First-principles data

| compound | space group | functional | calculated bandgap energy [eV] | lab value |
|---|---|---|---|---|
| Na₄PbO₄ | P-1 | HSE | 2.82 | - |
| Mn₅O₈ | C2/m | r²SCAN+U | 1.53 | - |
| ordered Ba₀.₂Sr₀.₈O | C2/m | HSE | 4.40 | - |
| CdAlON | Pmc2₁ | HSE | 0.68 | - |
| Sr₂YCu₃O₇ | Pmmm | r²SCAN | 0.00 | - |
| zincblende AlAs | F-43m | DD-RSH-CAM with spin-orbit coupling | 2.14 | band gap 2.16 eV |
| ReAlGe | P4/nmm | G0W0 with spin-orbit coupling | 0.43 | - |
| Mg₆VO₈ | Fm-3m | HSE | 2.95 | - |
| TiSe | Pnma | r²SCAN | 0.00 | - |
| Tl3NbSe4 | I-43m | HSE | 2.61 | - |
| InGe₂Bi | I-42d | r²SCAN+rVV10 | 0.00 | - |
| TiTaSe | P4/nmm | optB86b-vdW | 0.00 | - |
| Tl₃ScSe₃ | P2₁/m | DD-r²SCANH with spin-orbit coupling | 0.98 | - |
| CaAl₂Se₄ | Cccm | HSE | 3.89 | - |
| ScAlO₃ | R3c | HSE | 6.65 | - |
| monoclinic perovskite BiScO₃ | - | DD-RSH-CAM with spin-orbit coupling | 4.25 | - |
| BaPd₂S₄ | P2₁/m | HSE | 1.85 | - |
| W₂CuAl₅ | P-4m2 | r²SCAN | 0.00 | - |
| orthorhombic Cu₈SiS₆ | - | DD-RSH-CAM with spin-orbit coupling | 2.30 | Cu8SiS6 (phase matching PDF 00-039-1198, Pmn21): band gap 1.84 eV (film, photoluminescence) |
| CaCo₂O₄ | I4₁/a | r²SCAN+U+rVV10 | 1.75 | - |
| Bi2NiTcO6 | C2/c | r²SCAN+U | 1.17 | - |
| CsTe₄ | P2₁/c | HSEsol | 0.90 | - |
| SrMg₂O₃ | Cmc2₁ | r²SCAN0 | 6.10 | - |
| RhNbO₄ | I4₁md | HSE | 2.52 | - |
| TlCu₂TaS₄ | Ama2 | DD-r²SCANH with spin-orbit coupling | 2.57 | - |
| Ti5Al2CN2 | R-3m | r²SCAN | 0.00 | - |
| Ba6Ti7Ta9O42 | Cm | r²SCAN | 0.00 | - |
| NaTl | Fd-3m | r²SCAN | 0.00 | - |
| LiCd₂InSe₄ | Pmn2₁ | TASK | 2.63 | - |
| MgTi₂O₄ | Cc | r²SCAN+U | 1.08 | - |
| Na4P2S6 | C2/m | HSE | 3.85 | - |
| Nb₂O₂(Se₂O₅)(SeO₃)₂ | Pc | HSE | 3.69 | - |